First-principles data

* LiBaCaCuO4 (space group Pmmm), 1 + 1 superlattice: SevenNet-l3i5 (machine-learned potential) V/N 13.8 Å^3/atom
* δ′-NbN (space group P63/mmc): HSE06 V/N 10.4 Å^3/atom [expt.: volume = 10.55 Å³/atom (diffraction)]
* tetragonal MnFePt2Ni4 (space group P-4m2), 2/2 SL: SevenNet-0 (machine-learned potential) V/N 12.6 Å^3/atom
* cubic gold (space group Im-3m): EAM (force field) V/N 17.3 Å^3/atom [expt.: Au (Fm-3m): volume = 16.96 Å³/atom (diffraction)]
* orthorhombic Fe3Co (space group Pmmn): PET-OMat-S (machine-learned potential) V/N 10.6 Å^3/atom
* hexagonal Hf3Zr3MnInBi (space group P-6), 1/1 SL: r²SCAN V/N 21.5 Å^3/atom
* hcp indium metal: LDA V/N 24.6 Å^3/atom [expt.: In (I4/mmm): volume = 26.14 Å³/atom (diffraction)]
* Mn2Co2SiGe (space group P-3m1), 2 + 2 superlattice: r²SCAN (remark: doubtful) V/N 12.3 Å^3/atom
* tetragonal MgCdTe2 (space group P4/mmm): PBEsol V/N 26.5 Å^3/atom
* Ca2CdZnSe2S2 (space group Pmm2), 1 + 1 superlattice: PET-MAD-S 1.6+D3(BJ) (machine-learned potential) V/N 27.8 Å^3/atom
* monoclinic Pd3CuIn (space group C2/c): PBEsol V/N 14.9 Å^3/atom
* rhombohedral ZnCdSe2 (space group R3m), 1/1 SL: PET-MAD-S 1.6 (machine-learned potential) V/N 25.7 Å^3/atom
* trigonal PdPt2NiSiGe (space group P3m1), 3/3 SL: r²SCAN V/N 14.6 Å^3/atom
* cubic Nb6GeSb (space group Pm-3), 1/1 SL: r²SCAN V/N 17.8 Å^3/atom
* orthorhombic ZrPdPtSiGe (space group C222), 1/1 SL: LDA V/N 15.9 Å^3/atom
* YSF (space group C2/m): PBEsol V/N 18.9 Å^3/atom [expt.: YSF (P63/mmc): volume = 19.88 Å³/atom (diffraction)]
* cubic Ta6RhSb (space group Pm-3), 1/1 SL: r²SCAN V/N 17.7 Å^3/atom
* orthorhombic InAg3Sb (space group Pmmn): r²SCAN V/N 21.0 Å^3/atom
* rhombohedral LiSmTe2 (space group R-3m): PBEsol V/N 28.6 Å^3/atom
* tetragonal BaCu3Si (space group P4/nmm): HSE06 V/N 19.6 Å^3/atom
* 3R-molybdenum(IV) selenide: r2SCAN+D3(BJ) V/N 20.5 Å^3/atom
* trigonal Ir2SnGe (space group P-3m1), 4/4 SL: r²SCAN V/N 17.9 Å^3/atom
* hexagonal TaTi (space group P-6m2), 3/3 SL: PBEsol V/N 17.4 Å^3/atom
* orthorhombic Li2TaNbFe2Sn2 (space group Pmn21), 2/2 SL: MACE-MPA-0 (machine-learned potential) V/N 14.2 Å^3/atom
* tetragonal MgIr2CoC (space group P4/mmm): PBEsol V/N 12.3 Å^3/atom
* Hf2ZrTaW4Si4 (space group Amm2), 1 + 1 superlattice: PET-OMat-S (machine-learned potential) V/N 16.1 Å^3/atom
* TaNbS4 (space group R3m), 1 + 1 superlattice: r2SCAN+D3(BJ) V/N 19.2 Å^3/atom
* rock salt strontium monoxide (space group Fm-3m): rigid-ion Morse (force field) V/N 17.0 Å^3/atom [expt.: volume = 14.99 Å³/atom (diffraction)]
* rhombohedral Mg4RhAu2Ag (space group R-3m): PBEsol V/N 16.5 Å^3/atom
* Ti2Nb2C3 (space group C2/m): PET-OMAD-S (machine-learned potential) V/N 11.8 Å^3/atom
* orthorhombic HfNb2 (space group Cmcm): HISS V/N 19.5 Å^3/atom
* trigonal Au4In4SnBi (space group P3m1), 1/1 SL: r²SCAN V/N 24.9 Å^3/atom